S replacing Cl (SCl) (site 2 of 2) in rhombohedral RbCl (R3m) (substitution level 1/14) was studied in r²SCAN, where its total magnetization of the cell equals 1 Bohr magnetons.

Within r²SCAN, Na replacing Ca (NaCa) in tetragonal Sr3CaF8 (I4/mmm) (substitution level 1/4) is found to have an energy of substitution of 7.64 eV.

tetragonal Mg2SnSiP4 (I-4) was studied in HSE06, where its calculated Eg equals 2.33 eV.

Within r²SCAN, trigonal Mg2NiO3(11-20) surface (P-3m1) (8.9-Å-thick slab) is found to have a surface energy σ of 2.37 J/m².

Within GGA-PBEsol, Ba2CoWO6 (Fm-3m) is found to have a N(E) within ~0.4 eV of EF of 0.327 states/eV per atom, a degree of spin polarisation around EF of -93.06 % and a maximum local spin moment of 2.587 Bohr magnetons. As measured, it has an ordered moment of 2 μB (cubic double perovskite, rock-salt ordered, powder, for Co, 2 K, neutron diffraction).

Within vdW-DF-C09, 1T-SiTe2 (P-3m1) is found to have a N(E) within ~0.4 eV of EF of 0.431 states/eV per atom.

Within r²SCAN, the (10-10) surface of AlNbC2 (R-3m) (9.0 Å film) is found to have a mean NN distance of 2.033 Å, a slab thickness between the outermost nuclei of 7.930 Å and a shortest interatomic distance of 1.923 Å.

A neutral N vacancy (next to 3 Cr and 3 W) in W2MoCrN4 (P-6m2) (32-atom cell, from the pure elements) was studied in r2SCAN+SOC, where its formation energy E_f equals 0.93 eV.

monoclinic Ge2Sb4SeTe7 (Pm) was studied in mBEEF, where its calculated maximum gap around the Fermi energy equals 0.245 eV and its calculated E_LUMO − E_HOMO equals 0.245 eV.

Within r2SCAN+D3(BJ)-ATM, rhombohedral ScIn2AlN4(11-20) surface (R3m) (6.3-Å-thick slab) (remark: doubtful: the gap is so narrow that the bands may be crossed or inverted) is found to have a calculated smallest valence-to-conduction band gap at the same k-point of 0.031 eV.

Zn substituting for Al in AgAlSSe (I212121) (1 in 8) was studied in GGA-PBEsol, where its calculated maximum gap around the Fermi energy equals 1.410 eV and its calculated E_LUMO − E_HOMO equals 0.000 eV.

Within PET-OMAD-S (machine-learned potential), hexagonal Zr4GeC2S (P-6m2) is found to have an average volume per atom of 15.6 Å3/atom.

Cd substituting for Mg (next to 10 Mg) in CaMg11Pd (C2/m) (4.55% Cd) was studied in optB88-vdW, where its N(E) within ~0.4 eV of EF equals 0.448 states/eV per atom.

Within SevenNet-0 (machine-learned potential), RbLiRuF6 (P312) is found to have a shear modulus (VRH average) of 10.76 GPa, an isotropic Young's modulus in the Voigt–Reuss–Hill (VRH) scheme of 28.53 GPa, a C11 of 44.20 GPa, a C12 of 21.89 GPa, a C13 of 19.23 GPa and a C33 of 37.28 GPa.

monoclinic La4CSe3(010) surface (P2/c) (8.4-Å-thick slab) was studied in HSE06, where its N(E) within ~0.2 eV of EF equals 0.358 states/eV per atom.

A thin film exposing the (100) face of Ag5Al3 (thickness ≈ 9 Å, indexed as {103} in the underlying tetragonal cell, Pd substituted for the outermost Ag) was studied in HSE12, where its calculated Eg equals 0.00 eV.